Simulation summary

monoclinic Y4Cr2NbSbO14 (C2/m)
functional: r2SCAN+U, quasi-harmonic to first order
orientation-averaged CLTE at 300 K calculated with r²SCAN+U: 10.5 ×10⁻⁶ K⁻¹
linear expansion coefficient α averaged over 300–1000 K using r2SCAN with a Hubbard U correction: 11.8 ×10⁻⁶ K⁻¹
thermodynamic Grüneisen parameter at 300 K from r2SCAN with a Hubbard U correction: 2.26
thermal pressure coefficient (∂P/∂T)_V at 300 K (r2SCAN+U): 5.95 MPa/K

orthorhombic PtTiO4 (Cmmm)
functional: r2SCAN+U, quasi-harmonic to first order
orientation-averaged CLTE at 300 K calculated with r²SCAN+U: 4.8 ×10⁻⁶ K⁻¹
linear expansion coefficient α averaged over 300–1000 K using r2SCAN with a Hubbard U correction: 6.2 ×10⁻⁶ K⁻¹
thermodynamic Grüneisen parameter at 300 K from r2SCAN with a Hubbard U correction: 1.26
thermal pressure coefficient (∂P/∂T)_V at 300 K (r2SCAN+U): 3.51 MPa/K

tetragonal Mn2TiO6 (P42/mnm)
functional: r2SCAN+U, quasi-harmonic to first order
orientation-averaged CLTE at 300 K calculated with r²SCAN+U: 5.1 ×10⁻⁶ K⁻¹
linear expansion coefficient α averaged over 300–1000 K using r2SCAN with a Hubbard U correction: 6.7 ×10⁻⁶ K⁻¹
thermodynamic Grüneisen parameter at 300 K from r2SCAN with a Hubbard U correction: 1.16
thermal pressure coefficient (∂P/∂T)_V at 300 K (r2SCAN+U): 3.53 MPa/K

CuBe3AlO5 (R3m)
functional: r2SCAN+U, quasi-harmonic to first order
orientation-averaged CLTE at 300 K calculated with r²SCAN+U: 5.2 ×10⁻⁶ K⁻¹
linear expansion coefficient α averaged over 300–1000 K using r2SCAN with a Hubbard U correction: 7.9 ×10⁻⁶ K⁻¹
thermodynamic Grüneisen parameter at 300 K from r2SCAN with a Hubbard U correction: 1.01
thermal pressure coefficient (∂P/∂T)_V at 300 K (r2SCAN+U): 3.11 MPa/K
lattice thermal expansion coefficient d(ln a)/dT at T = 300 K (r²SCAN+U): 5.7 ×10⁻⁶ K⁻¹
r2SCAN+U linear CTE along b at 300 K: 5.7 ×10⁻⁶ K⁻¹

orthorhombic CaMnO3 (Pnma)
functional: r2SCAN+U, quasi-harmonic to first order
orientation-averaged CLTE at 300 K calculated with r²SCAN+U: 8.4 ×10⁻⁶ K⁻¹
linear expansion coefficient α averaged over 300–1000 K using r2SCAN with a Hubbard U correction: 10.2 ×10⁻⁶ K⁻¹
thermodynamic Grüneisen parameter at 300 K from r2SCAN with a Hubbard U correction: 1.55
thermal pressure coefficient (∂P/∂T)_V at 300 K (r2SCAN+U): 4.73 MPa/K
lab value: linear thermal expansion coefficient = 15.6 10⁻⁶/K (300 to 773 K, optical shadow method)

rhombohedral Mg15CoO16 (R-3m)
functional: r2SCAN+U, quasi-harmonic to first order
orientation-averaged CLTE at 300 K calculated with r²SCAN+U: 10.9 ×10⁻⁶ K⁻¹
linear expansion coefficient α averaged over 300–1000 K using r2SCAN with a Hubbard U correction: 13.1 ×10⁻⁶ K⁻¹
thermodynamic Grüneisen parameter at 300 K from r2SCAN with a Hubbard U correction: 1.60
thermal pressure coefficient (∂P/∂T)_V at 300 K (r2SCAN+U): 5.29 MPa/K

monoclinic Li7V2O6F3 (C2/m)
functional: r2SCAN+U, quasi-harmonic to first order
orientation-averaged CLTE at 300 K calculated with r²SCAN+U: 23.5 ×10⁻⁶ K⁻¹
thermodynamic Grüneisen parameter at 300 K from r2SCAN with a Hubbard U correction: 1.74
thermal pressure coefficient (∂P/∂T)_V at 300 K (r2SCAN+U): 6.53 MPa/K

LiCuO2 (I41/amd)
functional: r2SCAN+U, quasi-harmonic to first order
orientation-averaged CLTE at 300 K calculated with r²SCAN+U: 16.1 ×10⁻⁶ K⁻¹
linear expansion coefficient α averaged over 300–1000 K using r2SCAN with a Hubbard U correction: 18.8 ×10⁻⁶ K⁻¹
thermodynamic Grüneisen parameter at 300 K from r2SCAN with a Hubbard U correction: 1.62
thermal pressure coefficient (∂P/∂T)_V at 300 K (r2SCAN+U): 6.15 MPa/K

orthorhombic WO2 (Pnma)
functional: r2SCAN+U, quasi-harmonic to first order
orientation-averaged CLTE at 300 K calculated with r²SCAN+U: 3.8 ×10⁻⁶ K⁻¹
linear expansion coefficient α averaged over 300–1000 K using r2SCAN with a Hubbard U correction: 4.9 ×10⁻⁶ K⁻¹
thermodynamic Grüneisen parameter at 300 K from r2SCAN with a Hubbard U correction: 0.95
thermal pressure coefficient (∂P/∂T)_V at 300 K (r2SCAN+U): 2.59 MPa/K
lab value: WO2 (P21/c): linear thermal expansion coefficient = 2.6 10⁻⁶/K (293 K)

monoclinic Mo2Si2O7 (P21/c)
functional: r2SCAN+U, quasi-harmonic to first order
orientation-averaged CLTE at 300 K calculated with r²SCAN+U: 2.3 ×10⁻⁶ K⁻¹
linear expansion coefficient α averaged over 300–1000 K using r2SCAN with a Hubbard U correction: 3.5 ×10⁻⁶ K⁻¹
thermodynamic Grüneisen parameter at 300 K from r2SCAN with a Hubbard U correction: 0.48
thermal pressure coefficient (∂P/∂T)_V at 300 K (r2SCAN+U): 1.12 MPa/K

tetragonal AlTiSbO6 (P42nm)
functional: r2SCAN+U, quasi-harmonic to first order
orientation-averaged CLTE at 300 K calculated with r²SCAN+U: 4.9 ×10⁻⁶ K⁻¹
linear expansion coefficient α averaged over 300–1000 K using r2SCAN with a Hubbard U correction: 6.5 ×10⁻⁶ K⁻¹
thermodynamic Grüneisen parameter at 300 K from r2SCAN with a Hubbard U correction: 1.13
thermal pressure coefficient (∂P/∂T)_V at 300 K (r2SCAN+U): 3.17 MPa/K

trigonal Ni15Ti4O24 (P-3m1)
functional: r2SCAN+U, quasi-harmonic to first order
orientation-averaged CLTE at 300 K calculated with r²SCAN+U: 7.2 ×10⁻⁶ K⁻¹
linear expansion coefficient α averaged over 300–1000 K using r2SCAN with a Hubbard U correction: 8.6 ×10⁻⁶ K⁻¹
thermodynamic Grüneisen parameter at 300 K from r2SCAN with a Hubbard U correction: 1.29
thermal pressure coefficient (∂P/∂T)_V at 300 K (r2SCAN+U): 4.05 MPa/K

orthorhombic Pt2TiO6 (Pbcn)
functional: r2SCAN+U, quasi-harmonic to first order
orientation-averaged CLTE at 300 K calculated with r²SCAN+U: 4.1 ×10⁻⁶ K⁻¹
linear expansion coefficient α averaged over 300–1000 K using r2SCAN with a Hubbard U correction: 5.5 ×10⁻⁶ K⁻¹
thermodynamic Grüneisen parameter at 300 K from r2SCAN with a Hubbard U correction: 1.01
thermal pressure coefficient (∂P/∂T)_V at 300 K (r2SCAN+U): 2.81 MPa/K

tetragonal GaTiSbO6 (P42nm)
functional: r2SCAN+U, quasi-harmonic to first order
orientation-averaged CLTE at 300 K calculated with r²SCAN+U: 5.4 ×10⁻⁶ K⁻¹
linear expansion coefficient α averaged over 300–1000 K using r2SCAN with a Hubbard U correction: 6.8 ×10⁻⁶ K⁻¹
thermodynamic Grüneisen parameter at 300 K from r2SCAN with a Hubbard U correction: 1.21
thermal pressure coefficient (∂P/∂T)_V at 300 K (r2SCAN+U): 3.40 MPa/K

tetragonal TiTa2O6 (P42/mnm)
functional: r2SCAN+U, quasi-harmonic to first order
orientation-averaged CLTE at 300 K calculated with r²SCAN+U: 3.0 ×10⁻⁶ K⁻¹
linear expansion coefficient α averaged over 300–1000 K using r2SCAN with a Hubbard U correction: 3.9 ×10⁻⁶ K⁻¹
thermodynamic Grüneisen parameter at 300 K from r2SCAN with a Hubbard U correction: 0.66
thermal pressure coefficient (∂P/∂T)_V at 300 K (r2SCAN+U): 1.78 MPa/K

2H-CuAlO2
functional: r2SCAN+U, quasi-harmonic to first order
orientation-averaged CLTE at 300 K calculated with r²SCAN+U: 6.3 ×10⁻⁶ K⁻¹
linear expansion coefficient α averaged over 300–1000 K using r2SCAN with a Hubbard U correction: 8.3 ×10⁻⁶ K⁻¹
thermodynamic Grüneisen parameter at 300 K from r2SCAN with a Hubbard U correction: 1.12
thermal pressure coefficient (∂P/∂T)_V at 300 K (r2SCAN+U): 3.30 MPa/K
lattice thermal expansion coefficient d(ln a)/dT at T = 300 K (r²SCAN+U): 8.4 ×10⁻⁶ K⁻¹
r2SCAN+U linear CTE along b at 300 K: 8.4 ×10⁻⁶ K⁻¹
lab value: CuAlO2 (delafossite, R-3m): linear thermal expansion coefficient = 4.1 10⁻⁶/K (along c), linear thermal expansion coefficient = 4.1 10⁻⁶/K (along c, 298 to 1273 K)